First-principles data

| formula | symmetry | system | measured | functional | remark | result |
|---|---|---|---|---|---|---|
| TlYS2 | R-3m | on the lattice of KYS2 | - | HSE06@PBE | - | calculated band gap 2.13 eV |
| alpha-NiS | - | under 15 GPa | - | r2SCAN | doubtful | electron-phonon coupling constant λ 0.582 |
| wurtzite AlN | P6₃mc | - | band gap = 6.2 eV (adamantine, 300 K) | PBE | - | calculated smallest direct gap 4.182 eV |
| LuBi2O4Br | P4/mmm | - | volume = 16.82 Å³/atom (diffraction) | LDA | - | volume 16.1 Å³ per atom |
| BeTe | F-43m | -1.6% biaxial strain in the (001) plane | - | PBEsol | - | volume 21.6 Å³ per atom |
| wurtzite BN | - | +4.5% [11̄00]/[0001] shear strain | unstrained BN (wurtzite, P63mc): bulk modulus = 375 GPa | PBEsol | - | bulk modulus 386 GPa |
| ordered Ga₀.₅Al₀.₅P₀.₅Sb₀.₅ | Pmm2 | ε = -3.6% along [010], all other strain components zero | - | HSE06 | - | calculated band gap 0.71 eV |
| SnCdSe₂ | R3̄m | in the PbCdSe₂ lattice | - | revPBE | doubtful: the k-points may have missed a band edge, or a crossing of bands | calculated band gap 0.28 eV |
| Na | Im3̄m | initialized in the I4̄3d phase | volume = 39.49 Å³/atom (293 K, diffraction) | EAM (force field) | - | volume 39.5 Å³ per atom |
| B2 HfRu | - | - | volume = 16.77 Å³/atom (diffraction) | PBE | - | volume 17.1 Å³ per atom |
| RuCuAl₂ | P4/mmm | - | - | PET-OMAD-S (machine-learned potential) | without LO-TO splitting | top optical phonon 407 cm⁻¹ |
| zincblende MgSe | - | - | - | PBEsol | without LO-TO splitting | top optical phonon 270 cm⁻¹ |